First-principles data

[hybrid DFT (HSE06)] 4M-yttrium fluoroselenide, Sb on the Se site (site 4 of 4), substituted fraction x = 1/16 (remark: doubtful: it includes the strain energy of another functional's geometry): energy of substitution = 3.84 eV
[r²SCAN+SOC] lanthanum yttrium sulfide(110) (P21/m), 10.6 Å slab: IP = 6.09 eV
[MACE-MPA-0 (machine-learned potential)] MnFe2PtNi2 (P4mm), neutral Fe-on-Mn antisite defect, 54-atom supercell, referenced to the pure elements (remark: not the ground state): E_f = 0.04 eV
[r²SCAN+SOC] La2IrPd(110) (P4/mmm), 5.0 Å slab (remark: doubtful: it includes the strain energy of another functional's geometry): surface energy γ = 0.70 J m-2
[r²SCAN+rVV10] PdAg8 (I4/mmm): DOS within ~0.4 eV of E_F = 0.247 states/eV per atom
[DFT (r2SCAN)] Sr2FeTaO6 (Fm-3m), neutral O vacancy, 30-atom cell (remark: not the ground state; doubtful: the run may have ended in a false, metastable or unconverged electronic or spin state): maximum local spin moment = 3.859 μB
[hybrid DFT (HSE06)] Ti3ZnN (P63/mmc), (10-10) surface, 14.7 Å film: work function = 4.32 eV
[DFT (r2SCAN)] B3PAsSb (Cm): harmonic mean of the directional hole effective masses = 0.238 m0
[DFT (PBEsol)] Mn2Fe(100) (C2/m), 13.0 Å slab (remark: doubtful): DOS within ~0.2 eV of E_F = 1.202 states/eV per atom, spin polarization near E_F = -1.69 %, maximum local spin moment = 2.411 μB
[DFT (r2SCAN)] ordered In0.2Ga0.8As0.2Sb0.8 (Cm) (remark: doubtful: the gap is so narrow that the bands may be crossed or inverted): calculated band gap = 0.14 eV
[DFT (PBEsol)] NaSO4(001) (P-1), 17.3 Å slab: surface energy γ = 0.21 J m-2
[HSEsol] FrRbO4 (C2/m) (remark: doubtful: the cell isn't fully relaxed): DOS within ~0.4 eV of E_F = 0.761 states/eV per atom
[vdW-DF2] Co2Ni3Si10 (I4/mmm): DOS within ~0.4 eV of E_F = 0.242 states/eV per atom
[MACE-MPA-0 (machine-learned potential)] Ti2IrCo2PtAl2 (P-4m2), neutral Ti-on-Al antisite defect, 32-atom supercell, referenced to the pure elements (remark: doubtful: it relaxed to a cell whose proportions differ from the given one's by over 8%): E_f = 0.83 eV
[DFT (r2SCAN)] PtZn4Co4 (Cm): total magnetic moment per atom = 0.69 Bohr magnetons per atom
[DFT (r2SCAN)] Ga4Al3P2As5 (R3m), Fe substituting for Ga (site 3 of 4), 1 in 12: net μ_spin per cell = 5 μB, maximum local spin moment = 3.604 μB
[hybrid DFT (HSE06)] ordered Zr0.5Ti1.5Pd2InSb (C2) (remark: doubtful): effective mass of electrons = 0.85 m0
[HISS] CoPt2Ni3 (Cm), (010) surface, 5.3 Å film: calculated band gap = 0.00 eV
[DFT (PBEsol)] KScS2 (R-3m): average volume per atom = 22.3 Å³/atom [experiment: volume 22.76 Å³/atom (292 K, diffraction)]
[hybrid DFT (HSE06)] AgAlSiTe3Se (P1): Debye characteristic temperature from elastic data = 202.2 K
[GW (G0W0 from r²SCAN)] strontium metaniobate (C2/m): calculated widest gap in the density of states around E_F = 5.687 eV, calculated gap between the highest occupied and lowest unoccupied levels = 5.687 eV [experiment: SrNb2O6 (P21/c): band gap 4.18 eV (powder, UV-vis diffuse reflectance absorption edge)]
[DFT (r2SCAN)] MgZnAl (P31m), neutral Zn vacancy (next to 6 Al and 3 Mg), supercell size: 27 atoms: average outward breathing displacement of the defect's nearest neighbours = -0.069 angstrom, max. displacement of host atoms = 0.093 angstrom
[DFT (r2SCAN)] Al2B2PAs3 (P1): average volume per atom = 17.5 Å³/atom
[HISS] WSTe (Imm2): calculated minimum direct band gap = 1.639 eV, harmonic mean of the directional hole effective masses = 0.926 m0
[hybrid DFT (HSE06)] CsKAcBiTe4 (P2/m) (remark: doubtful): effective mass of electrons = 0.25 m0
[DFT (LDA)] MgSc3In2(110) (P4/mmm), 7.5 Å slab: DOS within ~0.2 eV of E_F = 1.410 states/eV per atom
[DFT (r2SCAN)] CaZnGa3 (I4mm): average volume per atom = 19.1 Å³/atom
[hybrid DFT (HSE06)] ordered W0.75Mo0.25(100) (P4/nmm), 4.7 Å slab: work function = 3.85 eV
[DFT (r2SCAN)] Tl2BiAsTe4 (P2/m): unit cell dimension a = 7.679 angstrom, b = 4.414 angstrom, c lattice constant = 8.296 angstrom
[DFT (r2SCAN)] Rb2FeSe2O6 (R-3m): unit cell dimension a = 5.626 angstrom, c lattice constant = 19.30 angstrom
[hybrid DFT (HSE06)] CaLa2Pd2 (P4/mbm), neutral Ca vacancy, 30-atom supercell, referenced to the pure elements (remark: doubtful: it includes the strain energy of another functional's geometry): E_f = 0.98 eV
[WC] BaAlSiF (P4/nmm), neutral Si vacancy, 32-atom cell (remark: doubtful: the moment doesn't fit the electron count, so bands are partly filled on this k-mesh): net μ_spin per cell = 0.883 μB, maximum local spin moment = 0.088 μB